DFT results

[SevenNet-l3i5 (machine-learned potential)] orthorhombic Bi5As4Te (Immm), under 3 GPa: cell volume per atom = 27 Å^3/atom
[r2SCAN+rVV10] hexagonal Fe6AlGaSi4 (P6/mmm): D(E) averaged from about 0.4 eV below to about 0.4 eV above E_F = 0.431 states/eV per atom, near-E_F spin polarization = -32.13 %, maximum site-projected spin moment = 1.846 Bohr magnetons
[HSE] zinc-blende BeS (F-43m), -0.75% biaxial strain in the (111) plane: calculated minimum direct band gap = 6.726 eV, hole effective mass (harmonic mean over directions) = 0.447 m0, strain-induced change in total energy = 1.244 meV/atom, mean in-plane stress σ_∥ (positive = tensile) = -1.856 GPa
[LDA] tetragonal Mn2NiZnC (P4/mmm), up-up-down magnetic order: maximum site-projected spin moment = 1.825 Bohr magnetons, relative total energy (ferromagnetic start = 0) = 16.28 meV per Mn atom
[PET-OMat-S (machine-learned potential)] orthorhombic Cu2SnTe3 (Imm2), under 2 GPa: cell volume per atom = 28 Å^3/atom
[PET-OMAD-S+D3(BJ) (machine-learned potential)] triclinic C16H8F6O6S2 (P-1), under 1.5 GPa: cell volume per atom = 10 Å^3/atom [measured: C16H8F6O6S2 (P-1) at ambient pressure: volume = 11.34 Å³/atom (100 K, diffraction)]
[r2SCAN+D3(BJ)] triclinic C6H4ClN3 (P-1), under 1.5 GPa: cell volume per atom = 10 Å^3/atom [measured: C6H4ClN3 (P-1) at ambient pressure: volume = 10.63 Å³/atom (100 K, diffraction)]
[r²SCAN] ZnAgSb (P63mc) (remark: doubtful): D(E) averaged from about 0.2 eV below to about 0.2 eV above E_F = 0.344 states/eV per atom
[GGA-PBEsol] tetragonal Hf2ZrNbO8 (P-42m): cell volume per atom = 11 Å^3/atom
[GGA-PBEsol] hexagonal CsGdO2 (P63/mmc), +4.5% (0001) biaxial strain: lattice parameter a = 3.720 Å, cell parameter along the c axis = 13.21 Å, volumetric mass density = 6.760 g/cc, ⟨d_NN⟩ = 2.575 Å, shortest Gd–neighbor distance in the first coordination shell = 2.403 Å, longest Gd–neighbour distance in the first coordination sphere = 2.403 Å
[HSE] tetragonal Pb4MgSeTe4 (I4/mmm): calculated band-gap energy = 1.3 eV
[LDA] triclinic CH3F2NOS (P-1), under 1 GPa (remark: doubtful): hole effective mass (harmonic mean over directions) = 5.605 m0